crystal; space group; system; method; remark; result; observed
Mg₅S₃SeTe; Imm2; under 0.5 GPa; PBEsol; -; calculated direct gap Eg,dir 1.895 eV; -
KScS2; P-3m1; -; WC; -; effective mass of electrons 0.82 m0; -
Ba2ZrPbO6; Fm-3m; +1% uniaxial strain along [111], other dimensions held; PBEsol; -; calculated E_gap 2.3 eV; -
C₄NbV₄; I4/m; -; PET-OMat-S (machine-learned potential); -; lowest zone-center optical phonon frequency (negative if imaginary) 169.1 cm^-1; -
Li₅Se; P-62m; with the lattice vectors of Ag₅Se; HSE06; -; calculated E_gap 0.0 eV; -
BaGa₃Mg; F222; -; HSE06; -; average volume per atom 24 Å³/atom; -
Al₃CuP₂Se₂; P-4m2; +2% isotropic strain within the (001) plane; r2SCAN+D3(BJ)-ATM; -; lowest zone-center optical phonon frequency (negative if imaginary) 64.95 cm^-1; -
B5PAsSb3; R3m; -0.75% biaxial strain in the (10-10) plane; B3LYP; -; calculated direct gap Eg,dir 2.278 eV; -
Cu2InAlS4; I-42m; -; PBEsol; -; θD from elastic constants 334.0 K; -
Ba₂O₃Zn; Immm; -; BEEF-vdW; without LO-TO splitting; highest optical phonon frequency at Γ 415 cm^-1; -
CuAl2-type CuIn2; I4/mcm; -; r2SCAN; -; formation enthalpy 0.0 eV atom⁻¹; -
Pb2CdS3; Immm; +1.5% biaxial strain in the (001) plane; PET-MAD-S 1.6 (machine-learned potential); -; lowest zone-center optical phonon frequency (negative if imaginary) -49.29 cm^-1; -
Pt2PdSi; Fmmm; -; HSE06; -; density of electronic states g(E) within roughly 0.2 eV on either side of the Fermi level 0.167 states/eV per atom; -
CuInY₂; Fm-3m; -; WC; -; formation enthalpy -0.4 eV atom⁻¹; -
CaS₃; Aea2; -; r2SCAN+D3(BJ); -; calculated direct gap Eg,dir 1.116 eV; -
PtAg8; I4/mmm; -; GFN1-xTB (tight binding); -; lowest zone-center optical phonon frequency (negative if imaginary) 77.79 cm^-1; -
AuPt₂; Fd-3m; -; r2SCAN-L; doubtful; density of electronic states g(E) within roughly 0.2 eV on either side of the Fermi level 0.484 states/eV per atom; -
D019 GeMn₃; -; -1.2% isotropic strain within the (11-20) plane; PET-OMat-S (machine-learned potential); -; lowest zone-center optical phonon frequency (negative if imaginary) 111.8 cm^-1; -
AgAl₂Ni; Fm-3m; -; HSE06; -; formation enthalpy -0.3 eV atom⁻¹; -
Ba₂O₆ScTi; Fm-3m; -; OFR2; -; formation enthalpy -3.1 eV atom⁻¹; -
ordered Mg₀.₈Zn₀.₂Te; R3m; -; r2SCAN+D4; -; average volume per atom 32 Å³/atom; -
AlCuSe₂; Pm; under 0.5 GPa; PET-OMAD-S+D3(BJ) (machine-learned potential); without LO-TO splitting; highest optical phonon frequency at Γ 386 cm^-1; -
Ba₂O₄Si; I4/mmm; -; PBEsol; -; calculated E_gap 2.9 eV; -
AlAs₃GaY; C222₁; -; r2SCAN; -; harmonic mean of the directional hole effective masses 1.159 m0; -
B₂InN₆Sc₂Y; Cm; -; r2SCAN; -; calculated direct gap Eg,dir 1.058 eV; -
CdNScY₂; P4/mmm; -; PBEsol; -; B0 94 GPa; -
L10 FePt; -; uniaxially strained by +1% along [100]; HSE12s; without LO-TO splitting; highest optical phonon frequency at Γ 216 cm^-1; -
CrSi₂; Fddd; +3% isotropic strain within the (001) plane; GAM; -; average volume per atom 11 Å³/atom; unstrained CrSi2 (P6422): volume = 12.02 Å³/atom (diffraction)
Cu2CdGeSSe3; Cm; at 3 GPa; LDA; doubtful: the gap is so narrow that the bands may be crossed or inverted; calculated direct gap Eg,dir 0.075 eV; -
Rh5Sn3; Cmmm; -; PET-OMat-S (machine-learned potential); -; lowest zone-center optical phonon frequency (negative if imaginary) 54.53 cm^-1; -
BaCu₂Se₂SiTe₂; C2; -; rev-vdW-DF2; doubtful: it includes the strain energy of another functional's geometry; formation enthalpy -0.6 eV atom⁻¹; -
In2AlGaTe4; I-42m; -; r2SCAN; -; average volume per atom 31 Å³/atom; -